When YCu (space group Pm-3m) is calculated with DFT-r2SCAN, the electron-phonon coupling strength λ is 0.413 and the electron MFP at 300 K is 6.307 nm.
Experiment gives ZrB2 (P6/mmm) a shear modulus of 220 GPa (ceramic), a Young's modulus of 503 GPa (hexagonal), a C11 of 567.8 GPa (single crystal, 300 K), a C12 of 57 GPa (hexagonal) and a C13 of 121 GPa (hexagonal). We ran DFT-PBEsol on AlB2-type zirconium diboride (space group P6/mmm) and found that its near-Fermi-level density of states (DOS, window half-width ≈ 0.2 eV) is 0.098 states/eV per atom, its Voigt–Reuss–Hill shear modulus is 244.1 GPa, its E<sub>Hill</sub> is 552.6 GPa, its second-order elastic constant C<sub>11</sub> is 589.4 GPa, its second-order elastic constant C<sub>12</sub> is 54.43 GPa and its second-order elastic constant C<sub>13</sub> is 128.7 GPa.
In the lab, CdS (zincblende, F-43m) at ambient pressure shows a band gap of 2.4 eV (300 K, direct). We ran GW (G0W0@PBE) on zinc-blende cadmium sulfide (space group F-43m) (P = 2 GPa) and found that its calculated lowest direct band-gap energy E<sub>dir</sub> is 2.024 eV.
We ran DFT-PBEsol on hafnium nickel tin half-Heusler (P = 12 GPa) (remark: without LO-TO splitting) and found that its maximum zone-center phonon frequency (no LO-TO splitting) is 261 cm⁻¹.
When hexagonal HfWAlC (space group P-6m2) is calculated with optB86b-vdW (remark: doubtful: it includes the strain energy of another functional's geometry), the formation enthalpy is -0.41 eV per atom.
When CsRb2I3 (space group P-3m1) is calculated with PET-OMAD-S (machine-learned potential), the bulk elastic modulus is 12 GPa.
When rock-salt magnesium sulfide (sheared by +4.5% between the [110] and [001] axes) is calculated with DFT-PBEsol, the average nearest-neighbor distance ⟨d<sub>NN</sub>⟩ is 2.591 Å, the minimum distance from Mg to its nearest neighbors is 2.591 Å and the maximum distance from Mg to its first-shell neighbors is 2.591 Å.
We ran optB88-vdW on C15 ZrV2 (space group Fd-3m) and found that its near-Fermi-level density of states (DOS, window half-width ≈ 0.2 eV) is 1.661 states/eV per atom.